We ran GGA-PBEsol on Hg2Ge2PAs3 in C2 (C2 order with 42% unlike pairs) and found that its formation energy is 0.0 eV/atom.
In experiments on PtAl2 (Fm-3m), the formation enthalpy is -252 kJ/mol (quoted from the de Boer and Pretorius compilations). When fluorite-type PtAl$_2$ in Fm$\bar{3}$m is calculated with r²SCAN, the formation energy is -1.0 eV/atom.
We ran r²SCAN on orthorhombic TiNbCo$_5$Ni in Pmm2 (remark: doubtful: the cells may be in different spin or electronic states, so their differences needn't come from the stated change) and found that its density of states within about 0.2 eV of the Fermi level is 0.546 states/eV per atom.
When trigonal Pb$_3$S$_2$Te in P$\bar{3}$m1 (P$\bar{3}$m1 chemical order, 33% hetero-pairs) is calculated with HSE, the volume is 29 Å³/atom.
We ran PET-OMat-S (machine-learned potential) on wolframite-type ScTaO4 in P2/c and found that its volume is 12 Å³/atom.
When orthorhombic SiAs in Pnnm (under 8 GPa) is calculated with GGA-PBEsol, the density of states within about 0.2 eV of the Fermi level is 0.244 states/eV per atom.
When hexagonal U$_2$Ni$_3$Al in P6$_3$/mmc is calculated with DFT-LDA, the magnetic moment is 0.2 μB/atom.
In experiments on unstrained Ti3Cu4 (I4/mmm), the volume is 13.86 Å³/atom (diffraction). We ran SevenNet-l3i5 (machine-learned potential) on tetragonal Ti$_3$Cu$_4$ in I4/mmm (-2.4% uniaxial strain parallel to [001]) and found that its volume is 14 Å³/atom.
We ran GGA-PBEsol on rhombohedral Zr$_5$Zn$_2$C$_3$ in R$\bar{3}$m and found that its lowest optical phonon at the zone centre (negative if imaginary) is 28.09 cm⁻¹.
When orthorhombic TaCoNi in Cmcm is calculated with vdW-DF, the calculated band gap is 0.0 eV.
We ran SevenNet-l3i5 (machine-learned potential) on trigonal NaBaVF$_6$ in P312 (biaxially strained by -0.5% in the (0001) plane) and found that its volume is 17 Å³/atom.
When WSSe in Pm (+0.75% uniaxial strain along [001]) is calculated with rev-vdW-DF2 (remark: doubtful), the electron effective mass is 0.51 m_e.